First-principles data

## GeZnSSe (Amm2)
rev-vdW-DF2 results
calculated band gap: 0.00 eV

## CuYOS (Pmm2), +2.4% isotropic strain within the (001) plane
DFT-PBEsol results
remark: doubtful
mean in-plane stress, positive in tension: 4.871 GPa

## ordered WTe$_{0.75}$S$_{1.25}$, sheet, in-plane ε$_{xx}$ = ε$_{yy}$ = -0.75%
SCAN results
density of states within about 0.2 eV of the Fermi level: 0.220 states/eV per atom

## alpha-PbO
DFT (LDA) results
volume: 19.0 Å³ per atom
experimental value: volume = 19.83 Å³/atom (295 K, diffraction)

## MgSnO$_{2}$ (P2$_{1}$/m), -1.5% isotropic strain within the (001) plane
PET-OMAD-S (machine-learned potential) results
energy relative to the unstrained cell: 0.865 meV/atom
mean in-plane stress, positive in tension: -0.717 GPa

## ordered GeTe$_{0.5}$Se$_{0.5}$ (Pmc2$_{1}$), uniaxially strained by -3.6% along [100]
rev-vdW-DF2 results
calculated smallest direct gap: 0.641 eV

## wurtzite InSb (P63mc)
DFT-PBE results
remark: doubtful
shear modulus (Hill average): 18.39 GPa
Young's modulus (Hill average): 47.28 GPa
elastic constant C11: 62.91 GPa
elastic constant C12: 28.11 GPa
elastic constant C13: 18.05 GPa
elastic constant C33: 76.05 GPa
experimental value: InSb (F-43m): shear modulus = 22.1 GPa (isotropic average of measured elastic constants); InSb (zincblende, F-43m): Young's modulus = 61.9 GPa (isotropic polycrystal average)

## WHf$_{3}$O$_{8}$ (Pmmm), +3% biaxial strain in (001), no Poisson relaxation
CHGNet 0.3.0 (machine-learned potential) results
energy relative to the unstrained cell: 29.33 meV/atom
mean in-plane stress, positive in tension: 13.87 GPa

## ScGaN2 (C2/m), on the lattice of ScInN2
DFT-PBEsol results
calculated band gap: 0.74 eV

## S (P3$_{2}$21)
revPBE+D3 results
hole mass (harmonic mean over directions): 0.812 m_e

## HfZn$_{2}$GeO$_{6}$ (R3)
DFT-PBEsol results
remark: doubtful
hole mass (harmonic mean over directions): 3.378 m_e

## ordered Sn$_{0.5}$Si$_{0.5}$O$_{2}$ (Cmmm), [010], [100] shear strain component = +1.5%
PBE0@PBE results
calculated smallest direct gap: 4.754 eV

## hcp Li (P63/mmc)
DFT-PBE results
remark: doubtful: it includes the strain energy of another functional's geometry
energy relative to the fcc structure: 0.41 meV/atom

## MgSnCd$_{2}$O$_{4}$ (Pmm2), +1.6% biaxial strain in (001), no Poisson relaxation
PBE0@PBE results
calculated smallest direct gap: 3.187 eV

## CsCl-type AlFe, -1.2% isotropic strain within the (001) plane
DFT-PBEsol results
density of states within about 0.2 eV of the Fermi level: 1.054 states/eV per atom
mean Fermi velocity: 3.210 10⁵ m/s
spin polarisation near the Fermi level: -72.91 %
largest spin moment on one atom: 0.727 μB
energy relative to the unstrained cell: 2.952 meV/atom
mean in-plane stress, positive in tension: -3.341 GPa
experimental value: unstrained AlFe (Pm-3m): ordered moment = 0 μB (for Fe)

## α-AlLiO$_{2}$, -0.5% isotropic strain within the (0001) plane
rigid-ion Morse (force field) results
energy relative to the unstrained cell: 0.656 meV/atom
mean in-plane stress, positive in tension: -2.671 GPa